TiTaO₄ (Pc) by HSE06, on the structure from r2SCAN+U -> ion-clamped dielectric constant from the HSE06 hybrid functional 5.47
NaAl(CN2)2 (Pnma) by HSE06, on the structure from r2SCAN+rVV10 -> ion-clamped dielectric constant from the HSE06 hybrid functional 2.84
SnS (P213) by HSE06, on the structure from r2SCAN+rVV10 -> ion-clamped dielectric constant from the HSE06 hybrid functional 9.10; vs measured: SnS (Pnma): electronic permittivity = 19 (single crystal, along b, 300 K, oscillator fit to polarised far-infrared reflectivity)
Ga4Sb3As (P-43m) by HSE06, on the structure from r2SCAN+rVV10 -> ion-clamped dielectric constant from the HSE06 hybrid functional 13.32; vs measured: GaAs0.25Sb0.75 (alloy): electronic permittivity = 12.1 (film, 77 K, spectral thermal emittance)
K2V4O10(TeO3) (P1) by HSE06, on the structure from HSEsol -> ion-clamped dielectric constant from the HSE06 hybrid functional 3.10
TlGaAlI₃ (P2₁/m) by HSE06, on the structure from r2SCAN+rVV10 -> ion-clamped dielectric constant from the HSE06 hybrid functional 8.01
GaVO₄ (C2/m) by HSE06, on the structure from r2SCAN+U -> ion-clamped dielectric constant from the HSE06 hybrid functional 4.65
PtSe₂ (R3̄m) by HSE06, on the structure from r2SCAN+D4 -> ion-clamped dielectric constant from the HSE06 hybrid functional 11.02